Simulation summary

According to DFT (PBEsol), a (001)-oriented surface of TiO2 in Pnma (thickness t = 18.1 Å) has an ionization potential of 6.65 eV. As measured, TiO2 (P42/mnm) has an ionisation energy of 7.36 eV (single crystal, (001) face, photoelectron spectroscopy).
At the DFT (PBE) level, a sheet of 2H-WSSe (3L) (remark: doubtful) shows an ionization potential of 3.49 eV.
According to HSE06@PBE, the (100) surface of InAl2PAs2 in I-4m2 (4.1 Å film) has an ionization potential of 5.68 eV.
At the DFT (PBE) level, a (110)-oriented surface of InSb (thickness t = 7.0 Å) shows an ionization potential of 4.60 eV. Experimentally, the (110) surface of InSb (F-43m) has an ionisation energy of 4.84 eV (single crystal, (110) face, 1x1 surface).